First-principles data

Task: estimate the r²SCAN result for monoclinic gallium(III) selenide (uniaxial strain ε = -2% along [001]).
Answer: a-axis lattice constant 6.690 Å, lattice parameter b 11.91 Å, cell length c 6.557 Å, theoretical density 5.020 g cm⁻³, mean nearest-neighbour (NN) spacing 2.380 Å and minimum first-shell coordination distance d_min of Se 2.336 Å
Experimentally, Ga2Se3 (Cc) has a = 6.66 Å (diffraction structure determination, on the paper's own axes).